Simulation summary

formula; symmetry; case; observed; method; result
Ni₄Nb₂O₉; P-3c1; -; -; Meep, on r²SCAN+U with the gap of HSE06; "wire-grid extinction ratio at 193 nm 43.0 dB; wire-grid transmittance at 193 nm 27 %"
CuP₂; P2₁/c; -; volume = 16.14 Å³/atom (diffraction); DFT-r2SCAN; volume 16.0 Å³/atom
Sr₂Mg₂Sb₃; C2/m; -; -; derived from AMSET without the carriers' screening of phonons (r²SCAN's bands fitted to HSE06's, with spin-orbit coupling), and from the phonons' Boltzmann equation (r²SCAN+rVV10); peak figure of merit with electrons at 300 K for the calculated lattice 0.08
PdTe₂; Pa-3; -; PdTe2 (P-3m1): volume = 23.90 Å³/atom (113 K, diffraction); DFT-r2SCAN; volume 24.7 Å³/atom
TiMoRe2; R3m; -; -; DFT-r2SCAN; formation energy -0.31 eV/atom
Li₆Pd₂H₇; Fm-3m; -; -; DFT-PBEsol; "shear modulus 32 GPa; Young's modulus 82 GPa"
MgInSe₂; P4/mmm; -; -; DFT-r2SCAN; formation energy -0.95 eV/atom
SrNi2Ge; R-3m; -; -; DFT-r2SCAN; "root-mean-square Fermi velocity 6.29 10⁵ m/s; ratio of the middle to the lowest plasma frequency 3.8"
La₂Pd₁₁Ga₃Th₄O₁₀; Cmcm; -; -; DFT-r2SCAN; formation energy -2.31 eV/atom
Cd₆InSb₄I₃; Fm-3m; -; -; r²SCAN+rVV10; volume 47.0 Å³/atom
CsSnBi; Imm2; (112) surface plane; -; DFT-r2SCAN; surface energy 0.17 J/m2
Ta2B; I4/m; -; Ta2B (tetragonal, I4/mcm): density = 15.21 g/cm³ (theoretical density from lattice); DFT-r2SCAN; "density 15.20 g/cm³; energy above competing phases 24 meV/atom; cohesive energy 7.96 eV/atom; states at Fermi level 0.45 per eV per atom"
NiPdS₃; P-1; -; -; r²SCAN+rVV10; volume 19.4 Å³/atom
Ru₂InP; Pmmn; spin-orbit: if heavy; -; DFT-r2SCAN; "phonon-limited resistivity at 300 K along the best direction in r2SCAN, with any correction for spin-orbit coupling 14.24 μΩ cm; ratio of the highest to the lowest resistivity by direction in r2SCAN, with any correction for spin-orbit coupling 3.62; phonon-limited resistivity at 77 K by Ziman's formula in r2SCAN, with any correction for spin-orbit coupling 3.46 μΩ cm; rise of the phonon-limited resistivity with temperature at 300 K in r2SCAN, with any correction for spin-orbit coupling 0.367 % per K; Drude lifetime of the electrons at 300 K in r2SCAN, with any correction for spin-orbit coupling 15.9 fs; plasma energy in r2SCAN, with any correction for spin-orbit coupling 3.69 eV"
CsLiMg₃Bi₂Se; Aem2; donors: 10, acceptors: 10, bias: 0.3; -; Kwant, on bands from HSE06 with spin-orbit coupling; "tunnelling current at a reverse bias of 0.3 V 5.5 log₁₀ of A/cm²; tunnelling resistance at zero bias -5.2 log₁₀ of Ω cm²; peak forward tunnelling current 3.6 log₁₀ of A/cm²"
Ga2Te5; I4/m; temperature: 300; -; r²SCAN+rVV10; "lattice thermal conductivity in its best direction at 300 K by the Boltzmann equation in r2SCAN 4.31 W/(m K); mean lattice thermal conductivity with one isotope of each element at 300 K by the Boltzmann equation in r2SCAN 3.18 W/(m K); share of the heat-carrying phonons' scattering that is by four-phonon collisions at 300 K by the Boltzmann equation in r2SCAN 7.9 %; free path beyond which half of the heat is carried at 300 K by the Boltzmann equation in r2SCAN 59.6 nm; lattice thermal conductivity along a at 300 K by the Boltzmann equation in r2SCAN 2.54 W/(m K); lattice thermal conductivity along b at 300 K by the Boltzmann equation in r2SCAN 2.54 W/(m K)"
Ga₈Te₇Se₅; P1; -; -; DFT-HSE06; theoretical least direct gap 2.05 eV
Ba₃GeO₄; Pmn2₁; -; -; DFT-HSE06; theoretical band gap 3.54 eV
Ac2AsI2; R-3m; gap: HSE06, wavelength: 193, period: 100, width: 30, height: 150; -; Meep, on r²SCAN; "wire-grid extinction ratio at 193 nm 25.8 dB; wire-grid transmittance at 193 nm 28 %"
GeS; C2/m; -; GeS (Pnma): volume = 20.48 Å³/atom (diffraction); r²SCAN+D4; volume 23.9 Å³/atom
V₂O₅; P4/n; (102) surface plane; -; DFT-r2SCAN; surface energy 0.22 J/m2
Rb3MgTiBr9; P3m1; -; -; r²SCAN with independent particles and HSE06's gap, at long wavelengths; "long-wave birefringence by independent particles 0.017; long-wave refractive index by independent particles 1.92"
Y4NiRh3BiTe3; R3m; -; -; r²SCAN+rVV10; "density 8.07 g/cm³; energy above competing phases 17 meV/atom; cohesive energy 5.26 eV/atom"
ScAl4N5; Cmc21; no spin; -; DFT-r2SCAN; volume 11.1 Å³/atom